Simulation summary

When Au<sub>2</sub>InSn<sub>2</sub> [P6<sub>3</sub>mc] is calculated with r2SCAN, the shear modulus is 16 GPa and the elastic modulus is 45 GPa.
We ran r2SCAN on hexagonal Laves phase Os<sub>2</sub>Sc and found that its shear modulus is 64 GPa and its elastic modulus is 177 GPa.
When O<sub>3</sub>U [Cmcm] is calculated with r2SCAN, the shear modulus is 25 GPa and the elastic modulus is 67 GPa.
When Be<sub>22</sub>Mo [Fd-3m] is calculated with r2SCAN, the shear modulus is 159 GPa and the elastic modulus is 341 GPa.
When InLu<sub>2</sub>Ni<sub>2</sub> [Cmmm] is calculated with r2SCAN, the shear modulus is 44 GPa and the elastic modulus is 113 GPa.
When B<sub>6</sub>NiSc<sub>2</sub> [P4/mbm] is calculated with PBE, the shear modulus is 137 GPa and the elastic modulus is 333 GPa.
We ran r2SCAN on Bi<sub>2</sub>ClGdO<sub>4</sub> [P4/mmm] and found that its shear modulus is 38 GPa and its elastic modulus is 98 GPa.
When Br<sub>2</sub>O<sub>2</sub>U [Pnma] is calculated with r2SCAN+rVV10, the shear modulus is 18 GPa and the elastic modulus is 46 GPa.
When Hf<sub>2</sub>P<sub>5</sub>Pa<sub>2</sub>Th [R3m] is calculated with r2SCAN, the shear modulus is 61 GPa and the elastic modulus is 160 GPa.
When CoMoSi [Cmcm] is calculated with r2SCAN, the shear modulus is 170 GPa and the elastic modulus is 425 GPa.
We ran PBE on BMnSi [Cmcm] and found that its shear modulus is 128 GPa and its elastic modulus is 317 GPa.
When Ba(OH)Cl·2H<sub>2</sub>O [P4/nmm] is calculated with r2SCAN+rVV10, the shear modulus is 16 GPa and the elastic modulus is 41 GPa.
We ran r2SCAN on NiRu2Be3 [P63/mmc] and found that its shear modulus is 131 GPa and its elastic modulus is 329 GPa.
We ran r2SCAN on Gd2Pd5Ag [P4/mmm] and found that its shear modulus is 59 GPa and its elastic modulus is 153 GPa.
We ran r2SCAN on AuBeCuPd<sub>2</sub> [P4/nmm] and found that its shear modulus is 51 GPa and its elastic modulus is 140 GPa.
When O<sub>2</sub>V(M2) is calculated with r2SCAN+U, the shear modulus is 100.7 GPa and the elastic modulus is 262 GPa.
We ran r2SCAN on GdIr5 [P6/mmm] and found that its shear modulus is 103 GPa and its elastic modulus is 271 GPa.
We ran r2SCAN on In<sub>2</sub>La [P6/mmm] and found that its shear modulus is 30 GPa and its elastic modulus is 77 GPa.
When EuNbB4 [P6/mmm] is calculated with r2SCAN, the shear modulus is 193.2 GPa and the elastic modulus is 437 GPa.
We ran r2SCAN on BBeGd [P6<sub>3</sub>/mmc] and found that its shear modulus is 71.2 GPa and its elastic modulus is 174 GPa.
When MnTe [P4/nmm] is calculated with r2SCAN+rVV10, the shear modulus is 14 GPa and the elastic modulus is 33 GPa. In the lab, MnTe (F-43m) shows a Young's modulus of 34 GPa (film, nanoindentation on the).
When PdSiV<sub>6</sub> [Pm-3] is calculated with r2SCAN, the shear modulus is 91 GPa and the elastic modulus is 237 GPa.
We ran r2SCAN on ThGeSi [P-6m2] and found that its shear modulus is 26 GPa and its elastic modulus is 71 GPa.
We ran r2SCAN on Rb2LiBiF6 [Fm-3m, no. 225] and found that its shear modulus is 17.8 GPa and its elastic modulus is 47 GPa.
We ran PBE on eskolaite (Cr<sub>2</sub>O<sub>3</sub>) and found that its shear modulus is 100 GPa and its elastic modulus is 257 GPa. As measured, it has a shear modulus of 123.2 GPa (eskolaite, single crystal, 298 K, isotropic average) and a Young's modulus of 276 GPa (possibly elevated).
We ran r2SCAN+rVV10 on AgBiSe<sub>2</sub> [P3m1] and found that its shear modulus is 10 GPa and its elastic modulus is 28 GPa.
When AcCoO<sub>3</sub> [Pm-3m] is calculated with r2SCAN+U, the shear modulus is 98.4 GPa and the elastic modulus is 249 GPa.
We ran r2SCAN+rVV10 on NaCaAu2Sb2 [P3m1] and found that its shear modulus is 30 GPa and its elastic modulus is 79 GPa.
When PtRe [P4/mmm] is calculated with r2SCAN, the shear modulus is 173 GPa and the elastic modulus is 444 GPa.
When LuSbO4 [C2/c] is calculated with r2SCAN, the shear modulus is 86.1 GPa and the elastic modulus is 220 GPa.
We ran r2SCAN on Ba<sub>2</sub>MoO<sub>6</sub>W [Fm-3m] (no spin) and found that its shear modulus is 92 GPa and its elastic modulus is 238 GPa.
When hexagonal Bi<sub>2</sub>Ge<sub>2</sub>Te<sub>5</sub> is calculated with r2SCAN+rVV10, the shear modulus is 24 GPa and the elastic modulus is 58 GPa.